Calculated properties

Compound, Space group, measured, Method, Volume [Å³/atom]
cubic ordered IrGa0.5Al0.5, No. 225, -, DFT-r2SCAN, 13.6
triclinic C15H8Cl2Fe2O7, No. 2, -, r2SCAN+rVV10, 12.0
monoclinic C11H18O3S2, No. 4, -, r2SCAN+rVV10, 8.8
triclinic W2Al3Ge, No. 1, -, DFT-r2SCAN, 15.0
tetragonal Y2Rh5CuB2, No. 127, -, DFT-r2SCAN, 14.0
orthorhombic LiBa2Cu3O6, No. 69, volume = 14.09 Å³/atom (diffraction), DFT-r2SCAN, 13.8
orthorhombic LaMg5Zn2, No. 71, -, DFT-r2SCAN, 22.8
Mg2MnSnO6, R3, -, r2SCAN+U, 10.3
orthorhombic Cr3Rh13, No. 38, -, DFT-r2SCAN, 13.6
V14MoAl, Cmmm, -, DFT-r2SCAN, 13.7
orthorhombic Ni3GeS, No. 26, -, DFT-r2SCAN, 13.5
monoclinic UPu5P6, No. 12, -, DFT-r2SCAN, 23.6
La12ScSn3, P4/mmm, -, DFT-r2SCAN, 32.7
tetragonal BaLaAu2, No. 123, -, DFT-r2SCAN, 29.4
tetragonal ordered YGa2.5Al0.5, No. 139, -, DFT-r2SCAN, 19.1
rhombohedral Cu2FeTi3S8, No. 166, -, DFT-r2SCAN, 17.7